{"formula": "UFeNiSi2", "sg": "P4/nmm", "xc": "r2SCAN", "B_0 [GPa]": 159}
{"formula": "NaPb2IO6", "sg": "Fm-3m", "xc": "DD-r²SCANH with spin-orbit coupling", "calculated bandgap [eV]": 4.60}
{"formula": "KCuF4", "sg": "I4/mcm", "xc": "r2SCAN", "density [g/cm^3]": 3.60, "atomisation energy per atom [eV/atom]": 3.57}
{"formula": "CrRuAs", "sg": "Pnma", "xc": "r2SCAN", "density [g/cm^3]": 8.50, "atomisation energy per atom [eV/atom]": 4.52, "total DOS at the Fermi energy [per eV per atom]": 0.033}
{"formula": "AgTcO(PO4)", "sg": "C2/c", "xc": "r2SCAN", "calculated smallest direct gap [eV]": 1.30}
{"formula": "LiBC", "sg": "P63/mmc", "xc": "r2SCAN", "shear modulus [GPa]": 140, "elastic modulus [GPa]": 324}
{"formula": "KClO4", "sg": "Pnma", "xc": "r²SCAN+rVV10", "calculated smallest direct gap [eV]": 6.83, "measured": "band gap = 6.0 eV (approximate value)"}
{"formula": "Rb2FeF6", "sg": "I4/mmm", "xc": "r2SCAN", "magnetic moment per atom [Bohr magnetons per atom]": 0.00}
{"formula": "ZrTiPb", "sg": "I4/mmm", "case": "nonmagnetic calculation", "xc": "r2SCAN", "formation energy from the elements [eV/atom]": -0.24}
{"formula": "AgMnVO4", "sg": "Pc", "xc": "r2SCAN", "shear modulus [GPa]": 10.4, "elastic modulus [GPa]": 29}
{"formula": "Ag2InGaS4", "sg": "I-4", "xc": "r²SCAN+rVV10", "density [g/cm^3]": 4.83, "energy relative to competing phases [meV atom⁻¹]": 0, "atomisation energy per atom [eV/atom]": 3.63}
{"formula": "Bi2AuO2I3", "sg": "P4/nmm", "xc": "r²SCAN+rVV10", "density [g/cm^3]": 8.29, "energy relative to competing phases [meV atom⁻¹]": 43, "atomisation energy per atom [eV/atom]": 3.16}
{"formula": "MnH2", "sg": "P41212", "xc": "r2SCAN", "magnetic moment per atom [Bohr magnetons per atom]": 0.00}
{"formula": "ThNF", "sg": "R-3m", "xc": "an optimally tuned hybrid with spin-orbit coupling", "calculated bandgap [eV]": 3.56, "measured": "band gap = 3.0 eV (approximate experimental value)"}
{"formula": "Mn2Fe5O12", "sg": "R-3", "xc": "r²SCAN+U", "volume [Å³/atom]": 9.9}
{"formula": "Cs2SrCaBi2", "sg": "Pmc21", "xc": "r²SCAN+rVV10", "formation energy from the elements [eV/atom]": -0.89}